According to PBE0@PBE, ordered In0.5Al1.5O3 [R3] has a calculated band gap of 6.2 eV. At the HSE06 hybrid DFT level, spinel Ni2MgO4 (without spin polarization) shows a calculated band gap of 0.0 eV. According to mBJ, ordered ScTa0.5Nb0.5O4 [P2] ([010]–[100] shear strain: +2.25%) has a calculated band gap of 4.4 eV. According to DFT (PBEsol), PbTiNi4O8 [F-43m] (with the lattice vectors of Ni4TiGeO8) has a calculated band gap of 0.0 eV. At the rSCAN level, AlTb3 [Pm-3m] (+2% uniaxial deformation along [111]) shows a calculated band gap of 0.0 eV. According to DFT (PBEsol), MoWO6 [P4/mmm] (+1% biaxial strain in the (001) plane) has a calculated band gap of 0.2 eV. At the DFT-LDA level, Al2Ti [Cmcm] shows a calculated band gap of 0.0 eV. At the PBE0 level, SnTi2PbO6 [P4/mmm] shows a calculated band gap of 2.8 eV. At the r²SCAN+D3(BJ)-ATM+SOC level, Al2GaSb3 [P3m1] (under biaxial strain of +2.4% in the (10-10) plane) shows a calculated band gap of 0.5 eV. At the DFT (PBEsol) level, a sheet of Sb2Se2Te (+0.8% biaxial strain in its plane) shows a calculated band gap of 0.6 eV. According to AM05, ZrTi3Si4 [Cc] (-0.75% biaxial strain in the (001) plane) has a calculated band gap of 0.0 eV. At the HSE03 level, a two-dimensional structure of ordered In0.5Ga0.5Se (uniaxial Δa/a_0 = +3.2% at fixed transverse dimensions, with a the shortest lattice vector) shows a calculated band gap of 1.7 eV. According to HSEsol, GaAuK2H6 [Fm-3m] (under an applied pressure of 3 GPa) has a calculated band gap of 0.0 eV. At the WC level, ScAgO3 [Pm-3m] shows a calculated band gap of 0.0 eV. According to DFT (PBEsol), ordered Ba0.5Sr0.5TiO3 [Amm2] (-1.5% uniaxial deformation along [001]) has a calculated band gap of 1.9 eV. In experiments on Ba0.5Sr0.5TiO3 (alloy, Pm-3m), the optical gap is 3.05 eV (film, spin-coated at 5500 rpm on Si(100), annealed 850 C, reflectance Tauc plot). At the WC level, TiZr2C3 [I4/mmm] shows a calculated band gap of 0.0 eV. At the WC level, CoPt3GeSi3 [Pm] (under biaxial strain of -1.5% in the (001) plane) shows a calculated band gap of 0.0 eV. At the HSEsol level, CdMnTe2 [Cm] (+1.5% shear strain between [100] and [010]) (remark: doubtful: the step to a band edge, which was taken from another method's bands, may not hold here) shows a calculated band gap of 2.1 eV. In experiments on unstrained CdMnTe2 (alloy, F-43m), the band gap is 2.2 eV (293 K, optical absorption edge). According to PBE0@PBE, Ga6P2As3Sb [Cm] ([100]–[010] shear strain: +6.75%) (remark: doubtful: a single step from semilocal orbitals may not be sound here) has a calculated band gap of 1.1 eV. At the GLLB-SC level, rock-salt PbTe [Fm-3m] shows a calculated band gap of 1.6 eV. When PbTe (Fm-3m) is measured, the band gap is 0.31 eV (direct). According to DFT (PBE), ordered Sn0.25Ge0.25Si0.5O2 [C2] (under biaxial strain of +3% in the (001) plane) has a calculated band gap of 3.3 eV. At the DFT (PBE) level, a two-dimensional structure of InSbS3 (with the lattice vectors of BiSbS3) shows a calculated band gap of 1.4 eV. At the GW (G0W0@PBE) level, w-BN [P63mc] shows a calculated band gap of 6.7 eV. Measurements on BN (hexagonal, P63/mmc) find a band gap of 5.97 eV (single crystal). At the DFT (PBEsol) level, CuTlSe2 [I-42d] (+0.75% biaxial strain in the (001) plane) shows a calculated band gap of 0.0 eV.